According to HSE06, LuAgF4 (P-1) has a V/N of 12.8 Å³/atom.
At the PBEsol level, L21 Ni2MnSb shows a V/N of 13.3 Å³/atom. In experiments on it, the volume is 13.50 Å³/atom (diffraction).
At the HSEsol level, Ga2TeSe2 (I4_1md) shows a V/N of 28.1 Å³/atom. Experimentally, Ga2TeSe2 (I41md) has a volume of 28.26 Å³/atom (diffraction).
At the r2SCAN level, Cs2PbF6 (Fm-3m) shows a V/N of 21.9 Å³/atom.
According to PBE, TiW2B6 (P6_3/mmc) has a V/N of 8.7 Å³/atom.
According to HSE06, Na2S (P63/mmc) has a V/N of 20.3 Å³/atom. In the lab, Na2S (Fm-3m) shows a volume of 23.39 Å³/atom (diffraction).
At the r2SCAN+rVV10 level, ZrICl (C2/m) shows a V/N of 27.0 Å³/atom.
At the r2SCAN level, ZrTaNi2Be2 (P-62m) shows a V/N of 13.2 Å³/atom.
At the r2SCAN+D4 level, Pt2AlBr7 (P-1) shows a V/N of 30.9 Å³/atom.
At the r2SCAN+U level, Ni2SiO4 (P-3) shows a V/N of 10.1 Å³/atom. As measured, Ni2SiO4 (Pnma) has a volume of 10.10 Å³/atom (298 K, diffraction).
According to r2SCAN+U, FeSbO4 (Cmm2) has a V/N of 11.1 Å³/atom.
At the r2SCAN+rVV10 level, Bi2CuO2I3 (P4/nmm) shows a V/N of 24.9 Å³/atom.
At the r2SCAN level, CsPt2In (I-42d) shows a V/N of 29.8 Å³/atom.
According to PBE, Cs3PO4 (Cc) has a V/N of 23.4 Å³/atom.
At the r2SCAN level, MnTi3N4 (P4/mmm) shows a V/N of 9.5 Å³/atom.
According to r2SCAN, CaBeSiO4 (Cc) has a V/N of 11.0 Å³/atom.
According to r2SCAN+rVV10, CsAgBr3 (I4/mmm) has a V/N of 31.1 Å³/atom.
According to r2SCAN, double perovskite LiPr2IrO6 has a V/N of 12.2 Å³/atom. In the lab, it shows a volume of 12.08 Å³/atom (diffraction).
At the r2SCAN+rVV10 level, Li2Mn3Te4 (C2/m) shows a V/N of 26.5 Å³/atom.
According to r2SCAN+rVV10, KNaMn2O4 (P2_1/m) has a V/N of 12.1 Å³/atom.
According to r2SCAN, SrCo2BeSi (I4mm) has a V/N of 16.3 Å³/atom.
According to r2SCAN+rVV10, CsGaS2-mC16 (C2/c) has a V/N of 30.2 Å³/atom. Experimentally, it has a volume of 30.83 Å³/atom (diffraction).
At the PBE level, Li3BO3 (R3m) shows a V/N of 9.1 Å³/atom. When Li3BO3 (P21/c) is measured, the volume is 8.74 Å³/atom (diffraction).
According to r2SCAN+U, CaCo(TeO3)2 (P2_1/c) has a V/N of 13.6 Å³/atom.